First-principles data

[LDA] cobalt(111) surface (Fm-3m), slab thickness = 6.1 Å (remark: doubtful): magnetic moment = 1.66 μB/atom
[rev-vdW-DF2] tetragonal FeTe (P4/nmm): magnetic moment = 0.99 μB/atom
[PBEsol] Mg2CdPr (Fm-3m): magnetic moment = 0.61 μB/atom
[vdW-DF-cx] CoRh(11-20) surface (P-6m2), slab thickness = 6.5 Å: magnetic moment = 1.21 μB/atom
[PBE+D3(BJ)] Ce2TeI2 (R-3m): magnetic moment = 0.46 μB/atom
[PW91] FeNi3 (Pmmn): magnetic moment = 1.16 μB/atom [measured: FeNi3 (Pm-3m): saturation moment per atom 1.183 μB (magnetic induction)]
[rVV10] L10 CoPt (P4/mmm), (110) surface, 9.5 Å film: magnetic moment = 1.15 μB/atom
[PBE] NiPtFe2(110) surface (Pmmm), slab thickness = 4.3 Å: magnetic moment = 1.72 μB/atom